Computed values

Formula & Space group & System & Theory & Result & measured \\
\hline
chalcopyrite CdSiAs$_2$ & - & Ga on the Cd site ($\mathrm{Ga_{Cd}}$), x_Ga = 10% & r2SCAN & a 5.901 Å; length of lattice vector c 10.99 Å; mean dopant-site bond length (CN = 4) 2.541 Å; volumetric strain based on volume per atom -0.135 % & - \\
Zn3MoN4 & Pmn21 & - & r2SCAN & a 6.499 Å; b 5.622 Å; length of lattice vector c 5.296 Å & a = 6.549, b = 5.673, c = 5.311 Å (295 K, diffraction, on the paper's own axes) \\